Compound; Symmetry; System; Theory; Result; experimental value
rhombohedral tungsten disulfide; -; -; HSE06@PBE; calculated smallest direct gap 2.405 eV; smallest direct gap 2.06 eV (3R, 77 K, A exciton transition energy, exciton binding not added)
copper gallium oxide (CuGaO2); P-6m2; -; MACE-MPA-0 (machine-learned potential); volume 11.6 Å³/atom; CuGaO2 (R-3m): volume 11.32 Å³/atom (diffraction)
KLaNb2Se6; P4/mmm; -; GGA-PBE; "density 5.288 g/cm³; mean distance to the nearest neighbour 2.734 Å; lattice constant a 5.098 Å; lattice constant c 10.12 Å; mean distance from the Nb site to its 6 nearest neighbours 2.553 Å"; -
Ti6NbN7; R-3m; external pressure of 6 GPa; GGA-PBE; density of states within about 0.4 eV of the Fermi level 0.422 states/eV per atom; -